First-principles data

Compound  Space group  Case  Functional  Remark  Result  experimental value
Pt2Mo  Immm, No. 71  -1% biaxial strain in the (010) plane  MEAM (force field)  -  cell volume per atom 15 Å³/atom  unstrained Pt2Mo (Immm): volume 14.77 Å³/atom (diffraction)
Mn2Na2NiO6  R3, No. 146  on the lattice of NiAg2Mn2O6  B1WC  -  magnetic moment 0.2 μ_B/atom  -
C4H4GaI3N2  P-1, No. 2  -  r2SCAN+D3(BJ)  doubtful  hole conductivity effective mass (directional harmonic mean) 2.155 m₀  -
W4MoGe3  I4/mcm  -  PBEsol  -  bulk modulus K 255 GPa  -
AlInLi2SSe3  P1, No. 1  -  HSE06  -  photon energy at which the absorption coefficient reaches 10 μm⁻¹ 4.101 eV; spectral reflectance at 589 nm 15.20 %; RI at 589 nm 2.278; extinction coefficient κ (λ = 589 nm) 0.000; RI at 193 nm 2.728; extinction coefficient κ (λ = 193 nm) 1.331  -
InCl3  -  two-dimensional crystal, on the lattice of InBr3  LDA  doubtful  hole conductivity effective mass (directional harmonic mean) 4.082 m₀  -
ordered Ga0.875Al0.125Te  P3m1, No. 156  -  optB88-vdW  doubtful: it includes the strain energy of another functional's geometry  heat of formation -0.4 eV atom⁻¹  -
CBr3F  Pnma, No. 62  at 1.5 GPa  rVV10  doubtful  hole conductivity effective mass (directional harmonic mean) 2.523 m₀  -
YbTlSe2  P63/mmc, No. 194  -  PBEsol  4f levels left out  hole conductivity effective mass (directional harmonic mean) 0.235 m₀; Voigt–Reuss–Hill shear modulus 25.79 GPa; Young's modulus E in the Hill approximation 65.31 GPa; elastic stiffness coefficient c11 76.91 GPa; elastic stiffness coefficient c12 27.75 GPa  -
Cu5Ni2Al  C2/m, No. 12  -  r²SCAN  -  unit-cell parameter a 8.109 angstrom; unit cell dimension b 3.542 angstrom; c lattice constant 7.070 angstrom; mass density 8.401 g cm⁻³; mean nearest-neighbor separation 2.488 angstrom; conventional unit-cell parameter β 115.9 °  -
Ti2YAs3  I4/mmm, No. 139  -  MS-B86bl  doubtful: it includes the strain energy of another functional's geometry  heat of formation -1.0 eV atom⁻¹  -
Mg12Zn2In3Ga  P-6  +2% biaxial strain in the (10-10) plane  HSE06  -  near-Fermi-level density of states (DOS, window half-width ≈ 0.4 eV) 0.347 states/eV per atom; E(ε) − E(0) 4.511 meV per atom; avg. in-plane stress (+ = tension) 1.467 GPa  -